According to optB88-vdW, the neutral Sn(i) defect in NbSn2S4Se2 [P3m1] (supercell of 36 atoms) has a density of states within about 0.4 eV of the Fermi level of 0.368 states/eV per atom. At the DFT-PBEsol level, the (100) surface of W2MoGe2Si4 [Fmm2] (9.2 Å film) shows a surface energy of 2.27 J/m2. At the SevenNet-l3i5 (machine-learned potential) level, ordered SrHf0.5Ti0.5O3 [P4/mmm] shows a formation energy of -3.24 eV/atom. According to DFT-PBEsol, the (010) surface of TaNbAsP [Imm2] (6.8 Å film) has a work function of 4.71 eV. According to DFT-PBEsol, CoCuSn2 [P-3m1] has a density of states within about 0.4 eV of the Fermi level of 0.642 states/eV per atom, a shear modulus (Hill average) of 47.13 GPa, a Young's modulus (Hill average) of 124.3 GPa, an elastic constant C11 of 160.8 GPa, an elastic constant C12 of 97.55 GPa and an elastic constant C13 of 81.73 GPa. Experiment gives SnO2 (rutile, P42/mnm) an ionisation energy of 8.5 eV. At the DFT-r2SCAN level, the (100) surface of rutile SnO2 [P42/mnm] (4.8 Å film) shows an ionization energy of 8.39 eV. At the DFT (LDA) level, the Ti(In) defect (site 3 of 3) in ordered InAs0.2Sb0.8 [I-4m2] (with 20% titanium) shows a calculated gap between filled and empty levels of 0.000 eV. According to DFT-PBEsol, the Se(P) defect in Ti2NP [R-3m] (with 25% selenium) (remark: doubtful: the average over energy may be far from the value at the Fermi level itself, and can even change the other way) has a density of states within about 0.4 eV of the Fermi level of 0.461 states/eV per atom. At the DFT-PBE level, BaCo2As2(101) [I4/mmm] (11.0 Å thick layer) (remark: doubtful) shows a largest spin moment on one atom of 0.000 μB. At the PET-MAD-S 1.6 (machine-learned potential) level, ordered Mg1.5Zn0.5In(010) [P-62m] (5.0 Å thick layer) shows a surface energy of 0.65 J/m2. At the HSE06@PBE level, ordered Sn0.5Ge0.5Se(110) [Cmc2_1] (4.2 Å thick layer) shows an electron affinity of 3.98 eV. According to WC, a 2D sheet of 2H-tantalum disulphide (4-layer-thick film) has a calculated band gap of 0.00 eV. At the DFT-PBEsol level, Mn2CoNi(110) [P4/mmm] (6.1 Å thick layer) shows a surface energy of 2.41 J/m2. At the LDA (VWN) level, TiTaRu2(110) [Fm-3m] (8.8 Å thick layer) (remark: doubtful: it includes the strain energy of another functional's geometry) shows a surface energy of 2.61 J/m2. At the DFT-PBE level, V2FePd(110) [P4/mmm] (7.6 Å thick layer) (remark: doubtful) shows a density of states within about 0.2 eV of the Fermi level of 1.110 states/eV per atom. At the DFT-PBEsol level, γ-TiAl [P4/mmm] shows a density of states within about 0.2 eV of the Fermi level of 0.890 states/eV per atom and a mean Fermi velocity of 3.754 10⁵ m/s. According to DFT-PBEsol, IrRh2 [P-3m1] (-1.6% in-plane biaxial strain, (0001)-oriented (pseudocubic {111})) has a density of states within about 0.4 eV of the Fermi level of 1.188 states/eV per atom. In experiments on PbI2 (P63mc), the band gap is 2.49 eV (nanostructure, 27 nm, 4 K, band-edge exciton photoluminescence peak wavelength). At the RPBE+D3 level, 4H-plumbous iodide shows a calculated smallest direct gap of 2.306 eV. According to DFT-PBEsol, WFeCo2P2(100) [Pmn2_1] (7.2 Å thick layer) has a density of states within about 0.2 eV of the Fermi level of 1.025 states/eV per atom, a spin polarisation near the Fermi level of -17.69 % and a largest spin moment on one atom of 1.786 μB. At the DFT-r2SCAN level, the Sb(Ge) defect (site 1 of 2) in HfSnGe2O8 [I-4] (1-in-8 replacement) shows a net spin moment of the cell of 0.926 μB and a largest spin moment on one atom of 0.246 μB. As measured, NaSb (P21/c) has a volume of 29.80 Å³/atom (diffraction). At the DFT-PBEsol level, NaSb [P2_1/c] shows a volume of 29.1 Å³/atom. At the DFT-PBE level, CoNiAl2(001) [P2_1] (9.1 Å thick layer) shows a density of states within about 0.2 eV of the Fermi level of 0.628 states/eV per atom. According to DFT-PBEsol, rhombohedral lanthanum oxide fluoride(11-20) (6.0 Å thick layer) has a surface energy of 0.92 J/m2. Experimentally, AlAs (F-43m) has an ionisation energy of 6 eV. According to DFT-PBEsol, the (110) surface of zinc-blende AlAs [F-43m] (6.1 Å film) has an ionization energy of 5.42 eV. At the DFT-r2SCAN level, the neutral Ti(Mo) defect in ordered Hf0.5Ti0.5MoSi2 [C2/m] (supercell of 32 atoms) shows a density of states within about 0.4 eV of the Fermi level of 0.380 states/eV per atom. At the DFT-r2SCAN level, the neutral V(K) defect (4-fold site) in K3TaO8 [I-42m] (supercell of 24 atoms) shows a net spin moment of the cell of 1 μB and a largest spin moment on one atom of 0.092 μB. According to DFT-PBEsol, B substituting for Si in orthorhombic tridymite (SiO2) [C2221] (1 in 12) has a substitution energy of 4.11 eV. According to DFT-PBE, the Zn(Pd) defect in Pd (palladium) (1-in-27 replacement) has a substitution energy of -1.53 eV. At the DFT-PBEsol level, the Si(Sb) defect in famatinite Cu3SbS4 [I-42m] (1-in-4 replacement) shows a lattice constant a of 5.285 Å, a lattice constant c of 10.57 Å, a mean distance from the doped site to its 4 nearest neighbours of 2.176 Å and a change in volume per atom of -2.836 %. In the lab, Co (Fm-3m) shows a mean surface energy of 1.95 J/m² (solid at melting point). At the EAM (force field) level, beta-cobalt metal(110) (7.4 Å thick layer) shows a surface energy of 2.59 J/m2. According to EAM (force field), Co3Fe [Pm-3m] has a volume of 11.3 Å³/atom. At the HSE06@PBE level, Mg2ZnO3 [P2/m] shows a calculated widest gap near the Fermi level of 4.570 eV and a calculated gap between filled and empty levels of 4.570 eV.